First-principles data

Within DFT-PBE, HfZr3S8 in P-4m2 (remark: without LO-TO splitting) is found to have a highest phonon wavenumber at q = 0 (without LO–TO splitting) of 365 cm^-1.
Within DFT-PBEsol, α-Mg3Bi2 in P-3m1 is found to have a mean atomic volume of 27.5 A^3/atom.
Within rigid-ion Morse (force field), monoclinic ordered Mg$_{0.125}$Zn$_{0.875}$O in C2/m, no. 12 (-0.5% biaxial strain in the (001) plane) is found to have an energy difference ΔE with respect to the unstrained lattice of 0.527 meV/atom and a half-trace of the in-plane stress tensor (compression negative) of -1.891 GPa.
tetragonal ordered AsGa$_{0.75}$Al$_{0.25}$N$_{2}$ in P$\bar{4}$, no. 81 was studied in DFT-PBE, where its mean atomic volume equals 12.9 A^3/atom.
tetragonal Rb$_{3}$MnF$_{6}$ in I4/mmm, no. 139 was studied in RPBE, where its largest atomic spin magnetic moment equals 3.655 μ_B.
tetragonal YIn$_{2}$GaN$_{4}$ in I4/mmm, no. 139 was studied in DFT-PBEsol (remark: doubtful: the gap is so narrow that the bands may be crossed or inverted), where its computed bandgap energy equals 0.06 eV.
Within PET-OMat-S (machine-learned potential), orthorhombic InGa$_{3}$N$_{3}$Sb in Pmm2, no. 25 is found to have a Voigt–Reuss–Hill shear modulus of 53.01 GPa, a Young's modulus (Voigt–Reuss–Hill average) of 135.0 GPa, a Poisson's ratio (Hill) of 0.274, a v$_{L}$ (polycrystal) of 5.186 km/s, an aggregate shear-wave velocity V$_{S}$ of 2.895 km/s and a Θ$_{D}$ (elastic) of 380.8 K.
As measured, SrTiO3 (perovskite, Pm-3m) has a band gap of 3.3 eV. SrTiO3 in P4mm was studied in GW (G₀W₀@PBE), where its computed bandgap energy equals 3.35 eV.
tetragonal ordered Cd$_{0.5}$Hg$_{0.5}$I$_{2}$ in P$\bar{4}$m2, no. 115 was studied in HSEsol, where its computed bandgap energy equals 2.31 eV.
Pt6AgIn in P4/mmm (-2% biaxial strain in the (110) plane) was studied in DFT-r2SCAN, where its mean atomic volume equals 15.8 A^3/atom.
Experiment gives unstrained NaS (α, Na2O2 type, P-62m) a = 7.629, c = 5.394 Å (X-ray diffraction) and a density of 2.01 g/cm³. alpha-sodium disulfide (-3% uniaxial strain along [1-100]) was studied in DFT-PBE, where its a-axis length equals 7.522 Å, its c equals 5.405 Å, its density ρ equals 2.030 g cm⁻³, its average nearest-neighbour interatomic distance equals 2.513 Å, its minimum distance from Na to its nearest neighbors equals 2.828 Å and its d$_{max}$ from Na to its first coordination shell equals 2.966 Å.
Within DFT (LDA), TiTaNbC3 in P3m1 (+0.75% biaxial strain in the (10-10) plane) is found to have a mean density of states in a window of roughly ±0.2 eV centred on E$_{F}$ of 0.321 states/eV per atom, an energy difference ΔE with respect to the unstrained lattice of 2.419 meV/atom and a half-trace of the in-plane stress tensor (compression negative) of 4.826 GPa.